crystal & symmetry & system & functional & remark & result & lab value \\
\hline
monoclinic Cs₄IrS₄ (cesium iridium sulfide) & C2/m & uniaxially strained by +3% along [100] & revPBE0 & not the ground state & largest on-site spin moment 1.499 μ_B & - \\
monoclinic SrCaFeN₂ (strontium calcium iron nitride) & C2/m & - & HSE06 & not the ground state & largest on-site spin moment 1.884 μ_B & - \\
wolframite NiWO₄ & - & under biaxial strain of -2% in the (010) plane & HSE06 & - & largest on-site spin moment 1.720 μ_B; median energy of optical transitions 8.120 eV & unstrained NiWO4 (P2/c): ordered moment = 2.25 μB (single crystal, for Ni, single-crystal neutron diffraction) \\
trigonal VSn₂PtS₈ (vanadium tin platinum sulfide) & P3̄m1 & ferromagnetic configuration & LDA & - & largest on-site spin moment 1.037 μ_B & - \\
cubic Rb₂HgRuF₆ (rubidium mercury ruthenium fluoride) & Fm3̄m & - & PBEsol & - & largest on-site spin moment 1.550 μ_B & - \\
tetragonal MgAu₂CoC (magnesium gold cobalt carbide) & P4/mmm & - & HSE06 & - & largest on-site spin moment 1.869 μ_B; Poisson's ratio ν_H in the Hill approximation 0.366; longitudinal wave velocity of the polycrystalline aggregate 3.952 km s⁻¹; transverse elastic wave velocity in the polycrystal 1.815 km s⁻¹; elastic Debye temperature θ_D 248.5 K & - \\
LiFeHfZrO6 & R3 & - & HSE06 & - & largest on-site spin moment 4.187 μ_B & - \\
monoclinic Mg₂MnWO₆ (magnesium manganese tungsten oxide) & P2₁/c & ferromagnetic configuration & PBEsol+U & - & largest on-site spin moment 4.571 μ_B & - \\
tetragonal Pb₄MnSe₂Te₃ & I4mm & under biaxial strain of +1.2% in the (001) plane & r2SCAN+rVV10 & not the ground state & largest on-site spin moment 4.588 μ_B; E_strain 3.294 meV/atom; mean biaxial stress (tension positive) 1.403 GPa & - \\
MnTiBr6 & R-3 & - & TASK & - & largest on-site spin moment 4.516 μ_B & - \\
tetragonal Ce₂PdIn₈ intermetallic & P4/mmm & pressurized to 4 GPa & PBEsol & - & largest on-site spin moment 0.403 μ_B & - \\
monoclinic MnC₂N₂S₂ & C2/m & spin-parallel state & MGGAC & - & largest on-site spin moment 4.487 μ_B & MnC2N2S2 (C2/m): ordered moment = 4.02 μB (for Mn, at 1.5 K, by neutron diffraction, on a powder) \\
cubic K₂VBr₆ (potassium vanadium bromide) & Fm3̄m & ferromagnetic configuration & HSE06 & - & largest on-site spin moment 1.132 μ_B & - \\
paramelaconite (Cu₄O₃) & - & under biaxial strain of -0.8% in the (110) plane & r2SCAN & - & largest on-site spin moment 0.625 μ_B; E_strain 0.538 meV/atom; mean biaxial stress (tension positive) -0.886 GPa & Cu4O3 (I41/amd): ordered moment = 0.46 μB (for Cu, on Cu²⁺, the only magnetic site, by neutron diffraction, on a natural single crystal) \\
trigonal CsCrSO₆ & P312 & up-up-down spin configuration & PBEsol & - & largest on-site spin moment 0.981 μ_B; relative energy (ferromagnetic start = 0) -5.736 meV per Cr atom & - \\
rhombohedral CsTmS₂ (cesium thulium sulfide) & R3̄m & under biaxial strain of -1% in the (0001) plane & LDA (VWN) & - & largest on-site spin moment 1.631 μ_B & - \\